With r²SCAN, we obtain for Ti5Bi4 (I4/m) a net moment of 0.6 μB/atom.
Calculations on LiCaN (Pnma) with r²SCAN yield a net moment of 0.0 μB/atom.
With r²SCAN, we obtain for Ta2Ga5 (P4/mbm) a net moment of 0.0 μB/atom.
With r²SCAN, we obtain for RbBa4Sb3O (I4/mcm) a net moment of 0.0 μB/atom.
With HSE06, we obtain for brownmillerite Sr2ScGaO5 a net moment of 0.0 μB/atom.
With r²SCAN, we obtain for ZnGeTeO6 (P312) a net moment of 0.0 μB/atom.
Calculations on Sr3Ga2O6 (I4/mmm) with HSE06 yield a net moment of 0.0 μB/atom.
With PBE0, we obtain for Cs6PbF8 (R-3) a net moment of 0.0 μB/atom.
Calculations on K2SO3 (P-3m1) with r2SCAN+rVV10 yield a net moment of 0.0 μB/atom.
Calculations on NaBC4N4 (Fd-3m) with r²SCAN yield a net moment of 0.0 μB/atom.
Calculations on Y5Sc4Ga4 (I4/m) with r²SCAN (remark: the magnetic order is undecided) yield a net moment of 0.0 μB/atom.
Calculations on Pd4Se (P-421c) with r²SCAN yield a net moment of 0.0 μB/atom.
With PBE0, we obtain for BaS (Pm-3m) a net moment of 0.0 μB/atom.
With r²SCAN, we obtain for CaZn4O5 (P3m1) a net moment of 0.0 μB/atom.
With HSE06+D3, we obtain for HgTeSe2 (C2/m) a net moment of 0.0 μB/atom.
With r²SCAN, we obtain for ZrTaNi6 (P-6m2) a net moment of 0.0 μB/atom.
With r²SCAN, we obtain for Sc3Ru2Ge3 (Cmcm) a net moment of 0.0 μB/atom.
Calculations on In2SnS (I-42d) with HSE06+D3 yield a net moment of 0.0 μB/atom.
Calculations on Y2NiMnO6 (P21/c) with r2SCAN+U yield a net moment of 0.5 μB/atom. In the lab, Y2NiMnO6 (P21/c) shows a saturation moment per atom of 0.485 μB (polycrystal, magnetisation at 5 K and 5 T).
With r2SCAN+rVV10, we obtain for Ba2SmInSe5 (Cmc21) (remark: 4f moments left out) a net moment of 0.0 μB/atom.
Calculations on dolomite-type MgSn(BO3)2 with r2SCAN+rVV10 yield a net moment of 0.0 μB/atom.
With HSE06, we obtain for NaTlNiF6 (P-31c) (remark: the magnetic order is undecided) a net moment of 0.2 μB/atom.
Calculations on Ba2Co2AlF11 (P32) with r2SCAN+U (remark: the magnetic order is undecided) yield a net moment of 0.0 μB/atom.
Calculations on SrCd2O3 (Immm) with HSE06 yield a net moment of 0.0 μB/atom.
Calculations on SrCo2(AsO4)2 (P-3) with r2SCAN+U yield a net moment of 0.0 μB/atom.
With r2SCAN+rVV10, we obtain for CdGa4As4S (I-4) a net moment of 0.0 μB/atom.
With r²SCAN, we obtain for Ba3(BO3)2 (R-3c) a net moment of 0.0 μB/atom.
With r²SCAN, we obtain for Sr2Rh6P5 (I4/mmm) a net moment of 0.0 μB/atom.
Calculations on LaRhGa2 (Cmmm) with r²SCAN yield a net moment of 0.0 μB/atom.
With r²SCAN, we obtain for CaPtIn (Pnma) a net moment of 0.0 μB/atom.
Calculations on ZrFeAl (Cmcm) with r²SCAN (remark: the magnetic order is undecided) yield a net moment of 0.0 μB/atom.
With r²SCAN, we obtain for Bi24V2O41 (P222) a net moment of 0.0 μB/atom.